First-principles data

Ge4 Si1 Sn1(010) slab (space group Imm2, orthorhombic), slab thickness 4.1 Å, H-passivated
functional: PBEsol
calculated smallest direct gap: 1.341 eV

Ga1 In2 N3 (space group P3m1, trigonal), neutral nitrogen vacancy (site 5 of 6), 36-atom supercell
functional: PBE
calculated widest gap near the Fermi level: 0.374 eV
calculated gap between filled and empty levels: 0.000 eV

Ga3Al2As5 (space group R3m)
functional: PBE
calculated smallest direct gap: 0.581 eV
lab value: Al0.40Ga0.60As (alloy, F-43m): band gap = 1.92 eV (film, 296 K, band-edge photoluminescence peak energy, composition by AES)

LuScO3 (space group P3m1)
functional: PBE
calculated widest gap near the Fermi level: 3.617 eV
calculated gap between filled and empty levels: 3.617 eV

Al4 As1 P3(11-20) slab (space group R3m, rhombohedral), 7.9 Å slab
functional: PBE
mean distance to the nearest neighbour: 2.361 Å
distance between the film's outermost nuclei: 6.642 Å
shortest distance between two atoms: 2.334 Å

LaB6 (space group Pm-3m), Hf substituting for La, 1 in 4
functional: r2SCAN
remark: doubtful: the result may have an error that comes from the set-up or the analysis
mean distance from the doped site to its 24 nearest neighbours: 3.079 Å

Ge1 O4 Si1 (space group P-421m, tetragonal), neutral oxygen vacancy (next to 2 Ge and 1 Si), 24-atom supercell
functional: PBEsol
mean outward shift of the defect site's first shell of neighbours: -0.174 Å
largest shift of a host atom: 0.612 Å

Pt1 Sn4 (space group Ccce, orthorhombic)
functional: r2SCAN
volume: 23.9 Å³/atom
lab value: volume = 23.39 Å³/atom (diffraction)

Sr2ZrTiO6 (space group Fm-3m)
functional: GW (G₀W₀@PBE)
calculated band gap: 4.11 eV

In2 Pt1 (space group Fm-3m, cubic)
functional: PET-OMAD-S (machine-learned potential)
volume: 21.6 Å³/atom
lab value: volume = 21.48 Å³/atom (diffraction)

beta-Sn3N4 (space group P63/m), (0001) surface, 3.4 Å film
functional: PBEsol
ionization energy: 6.14 eV
lab value: Sn3N4 (Fd-3m): ionisation energy = 5.9 eV (film)

Ag2 Pr1 Si2(100) slab (space group I4/mmm, tetragonal), 4.2 Å slab
functional: PBE
surface energy: 1.15 J/m2